Formula; Symmetry; Case; Theory; Remark; Result; experiment
Sb2S2Te; No. 139; under 6 GPa; LDA; -; computed band gap 0.00 eV; -
In4AlSb5; No. 160; -; MACE-MPA-0 (machine-learned potential); without LO-TO splitting; top zone-centre optical mode 284 1/cm; -
3R-molybdenum disulfide; No. 160; under 0.5 GPa; PBE+D3(BJ); -; V/N 17.0 Å^3/atom; MoS2 (R3m) at ambient pressure: volume = 17.68 Å³/atom (diffraction)
HfTi2VSi4; No. 47; -; GGA-PBE; -; lowest ω_opt(Γ) (< 0 if imaginary) -34.59 1/cm; -